Calculated properties

Calculations on SrNiCu₂ (No. 160) with PET-OMat-S (machine-learned potential) yield a GH of 26.36 GPa, an E_Hill of 68.93 GPa, a second-order elastic constant C11 of 140.6 GPa, a second-order elastic constant C12 of 57.37 GPa, a second-order elastic constant C13 of 21.20 GPa and a second-order elastic constant C33 of 86.00 GPa.

Calculations on Sb₂OSSe (No. 12) with SevenNet-0+D3(BJ) (machine-learned potential) yield a K0 of 32 GPa.

In the lab, SrAuSi3 (I4mm) shows a band gap of 0 eV (BaNiSn3 type, a metal, no gap). With HSE06, we obtain for SrAuSi₃ (No. 107) a theoretical bandgap energy of 0.0 eV.

Calculations on ZrRuCoSi₂ (No. 119) with r2SCAN yield a lattice parameter a of 3.884 angstrom, a c of 9.581 angstrom, a crystal density of 7.065 g/cc and a mean nearest-neighbour distance of 2.430 angstrom.

With PBEsol, we obtain for ordered Mg₀.₇₅Cd₀.₂₅O (No. 65) a volume per atom of 10 Å^3/atom.

With HSE06, we obtain for MgY3S (Pm-3m) a Poisson's ratio (Voigt–Reuss–Hill average) of 0.222, an isotropic aggregate VP of 5.613 km s⁻¹, a transverse acoustic velocity vT in polycrystalline form of 3.354 km s⁻¹ and a Debye temperature from elastic constants of 361.8 K.

With PBEsol, we obtain for Ca₃In₂Ga (No. 65) an isotropic aggregate VP of 3.928 km s⁻¹, a transverse acoustic velocity vT in polycrystalline form of 2.220 km s⁻¹ and a Debye temperature from elastic constants of 247.9 K.

With PET-MAD-S 1.6 (machine-learned potential), we obtain for MgYPt₂ (No. 123) a volume per atom of 19 Å^3/atom.

Calculations on La₂InCuSi₂ (No. 187) (same cell size and shape as La₂AgCuSi₂) with r²SCAN+D4 yield a DOS near EF (about ±0.2 eV) of 0.672 states/eV per atom.

Calculations on B19 WIr (biaxial ε∥ = +0.75%, (100) plane) with SCAN yield a theoretical bandgap energy of 0.0 eV.

Calculations on RhPt (No. 123) with vdW-DF-cx (remark: without LO-TO splitting) yield a top zone-centre optical mode of 224 cm-1.

Calculations on BaSr₂Pb₃Se₅S (No. 1) with PBEsol yield a volume per atom of 30 Å^3/atom.

Calculations on Zn₂SnTe₂Se₂ (No. 3) (under 6 GPa) with PBEsol yield a volume per atom of 25 Å^3/atom.

With PBEsol, we obtain for ZrPtGe (No. 11) a DOS near EF (about ±0.2 eV) of 0.536 states/eV per atom, a GH of 40.76 GPa, an E_Hill of 111.3 GPa, a Poisson's ratio (Voigt–Reuss–Hill average) of 0.366, an isotropic aggregate VP of 4.077 km s⁻¹ and a transverse acoustic velocity vT in polycrystalline form of 1.877 km s⁻¹.

Calculations on LaCeTiAlO₆ (No. 146) with HSE06 (remark: doubtful) yield a theoretical bandgap energy of 2.1 eV.

As measured, Mo3Al (Pm-3n) has a band gap of 0 eV (a metal, no gap). Calculations on Cr3Si-type Mo₃Al with HSE06 yield a theoretical bandgap energy of 0.0 eV.